DFT results

When SrPdF₅ in Immm is calculated with r2SCAN meta-GGA, the atomic volume is 17.0 A^3/atom.
We ran r2SCAN+rVV10 on CdSnO2 in Pmn21 (-0.75% uniaxial strain along [010]) and found that its atomic volume is 15.4 A^3/atom.
We ran DFT (PBEsol) on Cu₂CdSiSSe₃ in Cm and found that its atomic volume is 21.1 A^3/atom.
We ran r2SCAN+D3(BJ) on Ge2S3H2 in R-3 (at 4.5 GPa) and found that its atomic volume is 17.1 A^3/atom.
When Sn3Pb2Si3 in P3m1 is calculated with PET-OMAD-S (machine-learned potential), the atomic volume is 30.1 A^3/atom.
We ran r2SCAN meta-GGA on In5GaN5As in Cm (-1% biaxial strain in the (001) plane) and found that its atomic volume is 16.4 A^3/atom.
We ran r2SCAN meta-GGA on MgCdScN in P21/m (Pm order with 56% unlike pairs) and found that its atomic volume is 17.7 A^3/atom.
When Mn4FeCo3 in Pmmm is calculated with DFT (PBEsol), the atomic volume is 11.0 A^3/atom.
We ran HSE06+D3 on BeS in P-3m1 and found that its atomic volume is 15.8 A^3/atom.
When Hf₂VS₂Se₄ in P-3m1 (+1.6% uniaxial strain along [0001]) is calculated with r2SCAN+rVV10, the atomic volume is 23.1 A^3/atom.
We ran PET-OMat-S (machine-learned potential) on Zr8In4GaSn3 in I4/mmm and found that its atomic volume is 21.9 A^3/atom.
When In₄Sn₄BiSb₃ in P3m1 is calculated with r2SCAN meta-GGA, the atomic volume is 29.8 A^3/atom.
We ran SevenNet-0 (machine-learned potential) on L10 PtCo in P4/mmm (remark: not the ground state) and found that its atomic volume is 13.6 A^3/atom. Experimentally, PtCo (P4/mmm) has a volume of 13.34 Å³/atom (diffraction).
We ran DFT (PBEsol) on Ta₂Ni₅Pd₅ in Pmmm and found that its atomic volume is 13.2 A^3/atom.
We ran MACE-MPA-0 (machine-learned potential) on CoPd₂Cu₃Sn₆ in P3m1 and found that its atomic volume is 19.4 A^3/atom.
When SiGe5O12 in Cm (at 1.5 GPa) is calculated with rigid-ion Morse (force field), the atomic volume is 13.9 A^3/atom.
We ran DFT-LDA on VPO₅ in P4/nmm (remark: doubtful: it relaxed to a cell whose proportions differ from the given one's by over 8%) and found that its atomic volume is 10.9 A^3/atom. Experiment gives VPO5 (Pnma) a volume of 11.87 Å³/atom (diffraction).
We ran HSE06 hybrid DFT on Sr4TaNbN2O6 in Amm2 and found that its atomic volume is 14.7 A^3/atom.
When C in C2/m (+1% uniaxial strain along [100]) is calculated with r2SCAN meta-GGA, the atomic volume is 6.1 A^3/atom. In the lab, unstrained C (Fd-3m) shows a volume of 5.67 Å³/atom (323 K, diffraction).
When Ga7P2As3Sb2 in Cm (at 0.5 GPa) is calculated with PET-MAD-S 1.6+D3(BJ) (machine-learned potential), the atomic volume is 23.1 A^3/atom.
When MoN in Pnma (-2.4% uniaxial strain along [001]) is calculated with DFT (PBEsol), the atomic volume is 9.7 A^3/atom. In the lab, unstrained MoN (P63mc) shows a volume of 10.01 Å³/atom (diffraction).
We ran DFT (PBEsol) on YbPt₅ in P6/mmm and found that its atomic volume is 17.6 A^3/atom.
We ran DFT (PBEsol) on SrRu₂Pb₂ in I4/mmm and found that its atomic volume is 23.8 A^3/atom.
We ran HSE06 hybrid DFT on Ni2In-type SrF2 in P63/mmc (at 6 GPa) and found that its atomic volume is 13.2 A^3/atom. Measurements on SrF2 (Fm-3m) at ambient pressure find a volume of 16.26 Å³/atom (diffraction).